Computed values

rev-vdW-DF2 predicts that silicon diselenide (space group P-3m1) (-2% uniaxial strain along [11-20]) has an energy relative to the unstrained cell of 4.251 meV/atom and a uniaxial stress, positive in tension of -3.154 GPa.
SCAN+rVV10 predicts that Zr₂N₂O (space group I4/mmm) (+2% biaxial strain in the (100) plane) (remark: doubtful) has an electron effective mass of 0.39 electron masses.
PBEsol predicts that Pd2AgCu3 (space group I4/mmm) (I4/mmm order with 56% unlike pairs) has a volume of 13 Å³ per atom.
MS1 predicts that CoFe₃N₄ (space group Pc) has a calculated band gap of 0.0 eV.
PBEsol predicts that Al₄SiC₄ (space group P6₃mc) (-1% uniaxial strain along [0001]) has a volume of 11 Å³ per atom. Experiment gives unstrained Al4SiC4 (P63mc) a volume of 11.20 Å³/atom (298 K, diffraction).
PET-OMAD-S (machine-learned potential) predicts that Sn₃Si₆C (space group Imm2) has a shear modulus (Hill average) of 35.92 GPa, a Young's modulus (Hill average) of 93.41 GPa, a Poisson's ratio (Hill average) of 0.300, a Vickers hardness (empirical estimate) of 5.424 GPa, a longitudinal speed of sound in a polycrystal of 5.508 km/s and a transverse speed of sound in a polycrystal of 2.943 km/s.
r²SCAN predicts that HfNb3Si2Ge2 (space group Pm) has a mean distance from the Nb site to its 7 nearest neighbours of 2.702 Å.
GFN1-xTB (tight binding) predicts that Nb₁₁Ru (space group Immm) (+3% uniaxial strain along [010]) has an energy relative to the unstrained cell of 5.108 meV/atom and a uniaxial stress, positive in tension of 2.657 GPa.